PBE predicts that Na5AuO2S (P4/mmm, #123) (-0.8% biaxial strain in the (001) plane) has a hole conductivity effective mass (directional harmonic mean) of 1.488 mₑ, an elastic strain energy of 0.701 meV atom⁻¹ and an average in-plane stress (tensile positive) of -0.581 GPa. PBE predicts that Cs2S3 (Cmc2_1, #36) (on the lattice of Cs2Se3) (remark: doubtful) has a hole conductivity effective mass (directional harmonic mean) of 6.707 mₑ. PBE+D3(BJ) predicts that ordered Sn0.5Si0.5O2 (P6_3, #173) has a hole conductivity effective mass (directional harmonic mean) of 2.997 mₑ. r2SCAN gives In2TeSe (P3m1) a hole conductivity effective mass (directional harmonic mean) of 0.178 mₑ. r2SCAN+rVV10 gives Pb3ZrTi2O9 (Cmm2) (+6.75% shear strain between [010] and [100]) (remark: doubtful) a hole conductivity effective mass (directional harmonic mean) of 0.563 mₑ. PBE predicts that Mg3Zn3S5Se (P3m1, #156) (-1.5% uniaxial strain along [11-20]) has a hole conductivity effective mass (directional harmonic mean) of 0.446 mₑ, an elastic strain energy of 1.158 meV atom⁻¹ and a stress along the uniaxial loading direction (positive for tension) of -1.068 GPa. r2SCAN gives ordered Cd0.5Zn0.5Te (P3m1, #156) (-3% uniaxial strain along [11-20]) a hole conductivity effective mass (directional harmonic mean) of 0.256 mₑ. PBEsol gives Li3Ag3I5Br (P3m1) a hole conductivity effective mass (directional harmonic mean) of 0.686 mₑ. revTPSS gives TiSi3O8 (C2/m, #12) (on the lattice of GeSi3O8) a hole conductivity effective mass (directional harmonic mean) of 1.390 mₑ. r2SCAN predicts that MgSnS2 (P4mm, #99) (remark: doubtful) has a hole conductivity effective mass (directional harmonic mean) of 0.735 mₑ. PW91 gives an isolated sheet of Cu2WS2Se2 a hole conductivity effective mass (directional harmonic mean) of 0.517 mₑ. LDA gives α-CsReO4 (I4_1/amd, #141) (remark: doubtful) a hole conductivity effective mass (directional harmonic mean) of 3.446 mₑ. rSCAN predicts that Sn4SSeTe2 (Pm) has a hole conductivity effective mass (directional harmonic mean) of 0.183 mₑ. PBEsol gives Na3AsSe3 (R3c) a hole conductivity effective mass (directional harmonic mean) of 1.075 mₑ. r2SCAN gives Hf3GeO8 (Cmmm, #65) (remark: doubtful) a hole conductivity effective mass (directional harmonic mean) of 0.863 mₑ. WC predicts that RbNa5S6 (Amm2, #38) (-1.5% biaxial strain in the (010) plane) has a hole conductivity effective mass (directional harmonic mean) of 1.420 mₑ, an elastic strain energy of 1.550 meV atom⁻¹ and an average in-plane stress (tensile positive) of -0.700 GPa. PBEsol gives ordered Hg0.5Zn0.5SnO3 (R3, #146) (-1.2% biaxial strain in the (0001) plane) a hole conductivity effective mass (directional harmonic mean) of 2.295 mₑ. PBEsol gives ordered BaZr0.5Ti0.5O3 (Pmm2, #25) (+1.5% uniaxial strain along [001], other dimensions held) (remark: doubtful) a hole conductivity effective mass (directional harmonic mean) of 1.315 mₑ. GLLB-SC gives SnBr4 (P2_1/c, #14) (remark: doubtful) a hole conductivity effective mass (directional harmonic mean) of 1.388 mₑ. PBE+U predicts that BVO4 (Cmmm, #65) has a hole conductivity effective mass (directional harmonic mean) of 2.730 mₑ. PBE gives Cd2SeSO8 (Amm2, #38) (-0.8% biaxial strain in the (001) plane) a hole conductivity effective mass (directional harmonic mean) of 1.691 mₑ, an elastic strain energy of 0.847 meV atom⁻¹ and an average in-plane stress (tensile positive) of -0.962 GPa. AM05 gives ordered Cd0.8Hg0.2Te (R3m, #160) (remark: doubtful: the gap is so narrow that the bands may be inverted) a hole conductivity effective mass (directional harmonic mean) of 0.071 mₑ. PBE predicts that ordered PbHf0.5Ti0.5O3 (P4mm, #99) has a hole conductivity effective mass (directional harmonic mean) of 0.561 mₑ. r2SCAN gives NaMnBi (P4/nmm, #129) (+1.5% biaxial strain in the (110) plane, other dimensions held) a hole conductivity effective mass (directional harmonic mean) of 0.243 mₑ, a max. atomic spin moment ms of 4.214 μB, an elastic strain energy of 2.785 meV atom⁻¹ and an average in-plane stress (tensile positive) of 0.901 GPa. Experiment gives unstrained NaMnBi (P4/nmm) an ordered moment of 4.5 μB (powder, for Mn, 16 K, neutron diffraction).